When TaNBr (space group P3m1, trigonal) (P = 1.5 GPa) is calculated with DFT-LDA, the calculated band gap is 0.00 eV.

When Y2PICl2 (space group Pmmm, orthorhombic) is calculated with DFT (PBEsol), the density of electronic states g(E) within roughly 0.2 eV on either side of the Fermi level is 0.234 states/eV per atom.

When K2NiF4-type Sr2SnO4 (space group I4/mmm, tetragonal) ((100)-plane biaxial strain: +2%, cell clamped out of plane) is calculated with PBE+D3, the calculated band gap is 2.50 eV. Measurements on unstrained Sr2SnO4 (Cmce) find an optical gap of 4.6 eV (roughly, at an unstated temperature, by optical absorption).

When cubic CaTiO3 (space group Pm-3m) is calculated with DFT (PBE), the bulk modulus B is 176 GPa. In experiments on CaTiO3 (orthorhombic perovskite, Pnma), the bulk modulus is 170.9 GPa (single crystal, single-crystal XRD equation of state).

We ran DFT-LDA on GaAlNP (space group Pmm2, orthorhombic) (ε_biax = +1% in the (001) plane) (remark: doubtful) and found that its density of electronic states g(E) within roughly 0.2 eV on either side of the Fermi level is 0.032 states/eV per atom.

When SrCaTi2O6 (space group I-42m) (-3.6% biaxial strain in the (001) plane) is calculated with AM05, the calculated lowest direct bandgap is 2.328 eV.

We ran DFT (PBEsol) on a nanosheet of W2MoS6 and found that its calculated band gap is 1.85 eV.

When Ge5C3 (space group P-43m, cubic) (using the Si5C3 cell parameters) is calculated with DFT (PBEsol), the bulk modulus B is 247 GPa.